* monoclinic Cd<sub>6</sub>S<sub>5</sub>Se [Cm, #8], +2% (001) biaxial strain: GLLB-SC calculated direct gap E<sub>g</sub>,dir 2.120 eV
* akimotoite (MgSiO3) [R-3]: HSE06+D3(BJ) calculated band gap E<sub>g</sub> 8.02 eV [observed: MgSiO3 (enstatite, Pbca): band gap 8.8 eV (300 K, normal-incidence specular reflectance)]
* tetragonal PZT 50/50 [P4mm, #99]: HSE calculated band gap E<sub>g</sub> 3.79 eV
* orthorhombic NbSi<sub>4</sub>C<sub>4</sub>Sn [Imm2, #44]: MACE-MPA-0 (machine-learned potential) average volume per atom 13.6 Å³/atom
* tetragonal ZrHfSr<sub>2</sub>O<sub>6</sub> [I4/m, #87]: SevenNet-l3i5 (machine-learned potential) average volume per atom 14.2 Å³/atom
* orthorhombic MoTaN<sub>2</sub> [Imm2, #44]: r²SCAN average volume per atom 10.5 Å³/atom
* trigonal AlInY<sub>2</sub>N<sub>4</sub> [P3m1, #156]: PBE0 calculated direct gap E<sub>g</sub>,dir 2.805 eV
* Cu2ZnSiO4 [P-3m1]: LDA+U total magnetic moment per atom 0.00 μB per atom
* AlB2-type Al<sub>2</sub>Th, [0001] axis strained uniaxially by -1.2%: LDA+SOC density of states within about 0.2 eV of the Fermi energy 0.237 states/eV per atom, mean Fermi velocity ⟨v<sub>F</sub>⟩ 4.216 10⁵ m/s
* rutile vanadium dioxide, FM: GGA-PBEsol cell parameter a 4.540 Å, lattice parameter c 2.806 Å, volumetric mass density 4.763 g/cm3, average nearest-neighbour interatomic distance 1.907 Å [observed: VO2 (rutile, P42/mnm): a = 4.53, c = 2.869 Å (high-temperature tetragonal phase); VO2 (tetragonal, P42/mnm): density 4.65 g/cm³ (theoretical density)]
* InTe [C2/m]: PBE0 (remark: doubtful: the step to a band edge, which was taken from another method's bands, may not hold here) calculated band gap E<sub>g</sub> 1.07 eV [observed: InTe (I4/mcm): band gap 0.22 eV (polycrystal, optical absorption)]
* NiAs-type TiAs [P63/mmc], +1.6% biaxial strain in the (0001) plane, other dimensions held: DFT-LDA calculated band gap E<sub>g</sub> 0.00 eV
* tetragonal Sn<sub>2</sub>LaKO<sub>6</sub> [P4/mmm, #123]: GGA-PBEsol average volume per atom 13.4 Å³/atom
* orthorhombic Ti<sub>3</sub>HfO<sub>8</sub> [Cmmm, #65], [010] axis strained uniaxially by -1.5%: revPBE calculated band gap E<sub>g</sub> 2.08 eV
* orthorhombic PbRb<sub>2</sub>O<sub>2</sub> [P2<sub>1</sub>2<sub>1</sub>2<sub>1</sub>, #19]: MACE-MPA-0 (machine-learned potential) bulk modulus B 14 GPa
* monoclinic W<sub>2</sub>NbTaAs<sub>8</sub> [Cm, #8], -3% (100) biaxial strain: PET-MAD-S 1.6 (machine-learned potential) strain-induced change in total energy 24.01 meV/atom, direction-averaged in-plane stress σ<sub>ip</sub> (positive for tension) -7.674 GPa
* monoclinic SnZnO<sub>2</sub> [P2<sub>1</sub>/m, #11]: DFT-LDA conduction-band effective mass 0.44 m_0
* FeB-type hafnium monosilicide [Pnma, #62], under biaxial strain of -3% in the (001) plane, other dimensions fixed: GGA-PBE density of states within about 0.2 eV of the Fermi energy 0.236 states/eV per atom, strain-induced change in total energy 38.19 meV/atom, direction-averaged in-plane stress σ<sub>ip</sub> (positive for tension) -12.73 GPa
* tetragonal BiCdCaF [P4/nmm, #129]: GGA-PBEsol wavenumber of the lowest-lying optical phonon at the Brillouin zone centre (negative if imaginary) 48.03 1/cm
* monoclinic Sb<sub>4</sub>SeTe<sub>5</sub> [Cm, #8]: rVV10 (remark: doubtful: it includes the strain energy of another functional's geometry) formation enthalpy -0.06 eV per atom
* Sc2Ni2SnS [R3m]: PET-OMat-S (machine-learned potential) average volume per atom 17.6 Å³/atom
* half-Heusler NiErSb, -1.5% (001) biaxial strain: DFT-LDA (remark: doubtful) density of states within about 0.2 eV of the Fermi energy 3.931 states/eV per atom
* monoclinic Ni<sub>2</sub>Co<sub>2</sub>GeSi<sub>3</sub> [Pm, #6], -1% (001) biaxial strain: GGA-PBE first-shell Ge bond distance (max.) 2.619 Å, relative change in the (001) interplanar spacing 0.930 %
* rhombohedral Al<sub>4</sub>AgNiRu<sub>2</sub> [R-3m, #166]: DFT-LDA calculated band gap E<sub>g</sub> 0.00 eV
* hexagonal cobalt(II) telluride [P6<sub>3</sub>/mmc, #194], -1.5% (0001) biaxial strain: MACE-MPA-0 (machine-learned potential) average volume per atom 17.3 Å³/atom
* orthorhombic Ti<sub>2</sub>NBr [Pmm2, #25], +1.5% (001) biaxial strain: GGA-PBE first-shell Br bond distance (max.) 3.394 Å, relative change in the (001) interplanar spacing -0.805 %
* LaYB4C4 [P4/m]: GGA-PBEsol cell parameter a 5.364 Å, lattice parameter c 3.713 Å, volumetric mass density 4.959 g/cm3, average nearest-neighbour interatomic distance 1.769 Å
* rhombohedral Al<sub>3</sub>InO<sub>6</sub> [R3, #146]: GGA-PBEsol conduction-band effective mass 0.36 m_0
* rhombohedral GaV<sub>3</sub>Ta<sub>3</sub>Ge [R3, #146], at a pressure of 20 GPa: GGA-PBEsol ΔV/V<sub>0</sub> -8.349 %
* monoclinic ScLuSi<sub>2</sub>O<sub>7</sub> [C2, #5], +3.6% (100) biaxial strain: r²SCAN conduction-band effective mass 2.58 m_0
* trigonal TaSiC<sub>2</sub> [P3m1, #156]: PET-OMAD-S (machine-learned potential) second-order elastic constant C<sub>44</sub> 55.14 GPa
* PtNiSi [I-4m2]: MACE-MPA-0 (machine-learned potential) (remark: without LO-TO splitting) highest Γ-point phonon frequency 314 1/cm